## FeMnSb in P4/nmm
PBE results
net magnetization: 0.00 Bohr magnetons per atom

## PdVPt₂Ge₂Si₂ in Pm
AM05 results
mean density of states in a window of roughly ±0.2 eV centred on EF: 0.629 states/eV per atom
degree of spin polarisation around EF: -1.43 %
largest on-site spin moment: 0.439 μB

## AlLaO₃ in I4/mcm, at 2 GPa
r2SCAN results
theoretical Eg: 4.10 eV
measured: AlLaO3 (R-3c) at ambient pressure: band gap = 5.6 eV (single crystal, optical measurement)

## VO2 in Pnma
PET-OMat-S (machine-learned potential) results
total energy with respect to the I4/m structure: -11.37 meV/atom

## Ti₅TlS₈ in C2/m, -1.2% biaxial strain in the (001) plane
r2SCAN results
volume: 18.5 A^3/atom

## wurtzite AlP, on the lattice of GaP
PBE+D3(BJ) results
electron effective mass: 0.31 m0

## Cu₂AgCo₂ in C2/m
PBEsol results
theoretical Eg: 0.00 eV

## TaZrSi₂ in P2₁/m, -0.8% uniaxial strain along [001]
PBEsol results
largest Ta–ligand distance in the first coordination shell: 2.780 Å
average transverse strain: 0.248 %

## CuIrF₈ in Imm2, -1.5% uniaxial strain along [100]
PBEsol results
largest on-site spin moment: 1.225 μB
strain-induced change in total energy: 1.248 meV/atom
σ (uniaxial, tension positive): -1.615 GPa

## Zr₂LaKO₆ in Amm2
MACE-MPA-0 (machine-learned potential) results
remark: without LO-TO splitting
top zone-centre optical mode: 753 cm-1

## Ga₄As₃Sb in R3m, -2.4% biaxial strain in the (0001) plane
GFN1-xTB (tight binding) results
volume: 24.5 A^3/atom

## AlBN₂ in P6̄m2
r2SCAN results
theoretical lowest direct bandgap: 2.896 eV

## AuBiTe2 in P3m1
PBE results
mean density of states in a window of roughly ±0.2 eV centred on EF: 0.277 states/eV per atom
Fermi velocity averaged over the Fermi surface: 4.164 10⁵ m/s

## Al₃Ni₂Co₂ in R3̄m, +1.2% biaxial strain in the (0001) plane
PET-OMat-S (machine-learned potential) results
volume: 12.6 A^3/atom

## Hf3SnO8 in P-4m2, at 4 GPa
PBE results
electron effective mass: 0.45 m0

## GeSi₃O₈ in P3, -1.5% biaxial strain in the (0001) plane, other dimensions held
PBEsol results
electron effective mass: 1.40 m0